Task: estimate the r²SCAN result for Ti4WC4N (space group R-3m).
Answer: bulk modulus 294 GPa

Task: estimate the HSE06 result for Y2IrO6 (space group P42/mnm).
Answer: theoretical band gap 1.78 eV

Q: What does r²SCAN give for WNiPd(0 1 1) surface (space group Pmmn) (non-spin-polarized)?
A: The surface energy is 2.43 J/m².

Task: estimate the HSE06 result for zircon thorium orthogermanate.
Answer: theoretical least direct gap 6.01 eV, theoretical band gap with spin-orbit coupling 5.75 eV, density 7.13 g/cm³ and energy above competing phases -33 meV/atom
When it is measured, the density is 7.08 g/cm³ (zircon (β), directly measured density).

Task: estimate the LDA result for Zr5In7Ga5Sn3 (space group F222).
Answer: bulk modulus 103 GPa

Task: estimate the RPBE result for the (0001) surface of Mg2Cu3Ge (space group P63/mmc).
Answer: adsorption energy of Cl by RPBE -1.19 eV, adsorption energy of OH by RPBE -0.69 eV and adsorption energy of Cl less that of OH by RPBE -0.50 eV

Q: What does r²SCAN give for beta-silver aluminium oxide(1 0 0) surface?
A: The surface energy is 1.28 J/m².

Task: estimate the HSE06 result for PtSbP (space group P213).
Answer: net moment 0.00 μB per atom

Task: estimate the r²SCAN result for Mg4W3TeO16 (space group P2).
Answer: electronic permittivity by r2SCAN 3.97

Task: estimate the r²SCAN+rVV10 result for Na2LuBiTe4 (space group P2/m).
Answer: net moment 0.00 μB per atom

Task: estimate the the study of doping limits (r²SCAN, against HSE06's band edges) result for Cu4ScIn3Si4S16 (space group P-4).
Answer: p-type doping limit above the valence-band top 1.36 eV

Task: estimate the r²SCAN result for Mn2InN (space group Cmcm).
Answer: shear modulus 32 GPa and Young's modulus 82 GPa

Q: What does r²SCAN give for Fe7MoP8Se8 (space group P1)?
A: The density is 6.25 g/cm³, the energy above competing phases is 102 meV/atom and the cohesive energy is 3.91 eV/atom.

Task: estimate the r²SCAN result for Zr2MoCN (space group Pmma).
Answer: energy of formation -1.21 eV per atom

Q: What does r²SCAN+rVV10 give for Pm2Cd3F12(01-11) surface (space group P-3)?
A: The surface energy is 0.93 J/m².

Task: estimate the r²SCAN result for CsAg2PaTe4 (space group C2/m).
Answer: volume 36.1 Å³ per atom

Q: What does HSE06 give for TaW2MoTcO15 (space group P-1)?
A: The theoretical least direct gap is 2.69 eV.

Task: estimate the HSE06 result for Y3InO6 (space group R-3).
Answer: theoretical least direct gap 5.37 eV and theoretical band gap with spin-orbit coupling 5.20 eV
In the lab, Y1.5In0.5O3 (alloy, Ia-3) shows a band gap of 4.7 eV (film, UV-vis transmission).

Q: What does HSE06+D3 give for LuAlTe3 (space group Pnma)?
A: The theoretical band gap is 1.71 eV.

Q: What does r²SCAN give for SiC (space group P-3m1)?
A: The density is 3.12 g/cm³ and the cohesive energy is 6.24 eV/atom.
Measurements on SiC (phase not stated) find a density of 3.21 g/cm³ (pore-free) and a cohesive energy of 1227.7 kJ/mol, or 6.3621 eV per atom.

Task: estimate the r²SCAN result for KZr3O2N2 (space group R-3m).
Answer: energy above competing phases 60 meV/atom and states at Fermi level 0.31 per eV per atom

Q: What does RPBE give for the (10-13) surface of Ni4BiSb3 (space group P-6m2) (slab: large)?
A: The adsorption energy of H by RPBE is 0.09 eV, the adsorption energy of S by RPBE is -0.77 eV and the adsorption energy of H less that of S by RPBE is 0.87 eV.

Task: estimate the r²SCAN result for Sr20O8(AsO3)5(AsO4)3(1 -1 0) surface (space group P1).
Answer: surface energy 0.53 J/m²

Q: What does PBEsol give for RhZr24O47 (space group P1)?
A: The volume is 11.7 Å³ per atom.